Compound, Symmetry, System, Functional, Remark, Electron effective mass [m_e], measured
rhombohedral BaTiO3, "R3m, no. 160", -2.4% biaxial strain in the (0001) plane, PBE, -, 1.04, BaTiO3 (P4mm): electron mass 6.5 m_e (n-type)
BaSr2Ti2SnO9, "P3m1, no. 156", +2% biaxial strain in the (11-20) plane, rSCAN, -, 1.47, -
BN, F-43m, at 1.5 GPa, MS2, -, 0.37, -
ZnSnO3, "R32, no. 155", at 2.5 GPa, PBEsol, -, 0.19, -
ordered In0.25Sc0.75N, "P-6m2, no. 187", -, RPBE, -, 0.25, -
Rb2SeCl3I3, "R3m, no. 160", -, PBE+D3(BJ), -, 0.41, -
ordered Mg0.25Cd0.25Zn0.5O, "Pmm2, no. 25", "-3% biaxial strain in the (100) plane, other dimensions held", r²SCAN, -, 0.23, -
Ga2S2Te, "I4_1md, no. 109", +3.6% biaxial strain in the (001) plane, PBEsol, doubtful, 0.46, -
AlB3N4, "Amm2, no. 38", at 0.5 GPa, LDA, -, 0.82, -
Li6S2HCl, "C2, no. 5", -, PBE+D4, -, 0.60, -
Sn2HfGeN4, "Cm, no. 8", +1.5% uniaxial strain along [100], PBE, -, 0.51, -
ordered W0.5Mo0.5S2, -, "isolated sheet, +1.5% biaxial strain in its plane", PBEsol, -, 0.36, -
ordered K1.5Na1.5Cu3As2, "Cm, no. 8", -0.75% biaxial strain in the (001) plane, PBE+D3, doubtful, 0.30, -
corundum-type Ga2O3, -, -0.5% biaxial strain in the (11-20) plane, PBE, -, 0.21, "Ga2O3 (alpha (corundum, rhombohedral), R-3c): electron mass 0.316 m_e (film, along c, infrared ellipsometry)"
WSSe, -, "isolated sheet, +4% uniaxial strain along a shortest lattice vector, other dimensions held", r²SCAN, -, 0.28, -
LaYAl2O6, "P4/mmm, no. 123", -, PBEsol, -, 0.49, -
SrAl2ZrO6, "R32, no. 155", -, PBE, -, 1.83, -
Li8HfO6, "R-3, no. 148", -, mBJ, -, 2.22, -
HfSiO4, "P-42_1m, no. 113", on the lattice of HfTiO4, r²SCAN, -, 0.60, -
orthorhombic CaBr2, -, -, PBEsol, -, 0.78, -
GaTe, -, isolated sheet, PBE+D4, -, 0.28, -
Mg6CdZnO8, C2/m, -, PBE, -, 0.33, -
InScO3, "P6_3/mmc, no. 194", +1.5% biaxial strain in the (0001) plane, rev-vdW-DF2, -, 0.29, -
GeBi2Te4, -, "isolated sheet, -1% uniaxial strain along a shortest lattice vector", r²SCAN, -, 0.12, -
Y2ZnO4, "R3m, no. 160", "-4.5% biaxial strain in the (11-20) plane, other dimensions held", revPBE, -, 0.43, -
zinc-blende GaN, "F-43m, no. 216", +1.5% uniaxial strain along [001], PBE, -, 0.14, "unstrained GaN (zincblende, F-43m): electron mass 0.15 m_e (band edge)"
Ba2CaWO6, Fm-3m, -1.6% biaxial strain in the (001) plane, PBEsol, -, 0.79, -
Al3PAsSb, "P3m1, no. 156", -, PBEsol, -, 0.33, -
4H-SiC, -, -1.5% biaxial strain in the (10-10) plane, PBEsol, -, 0.34, "unstrained SiC (4H, P63mc): electron mass 0.36 m_e (300 K)"
ordered Sn0.25Si0.75C, "P-43m, no. 215", "+1.6% uniaxial strain along [111], other dimensions held", GFN1-xTB (tight binding), -, 0.52, -
Rb2BiNbO6, Fm-3m, -, r²SCAN, -, 0.24, -
ordered LiTa0.5Nb0.5O3, "P4/m, no. 83", -, LDA (VWN), -, 0.44, -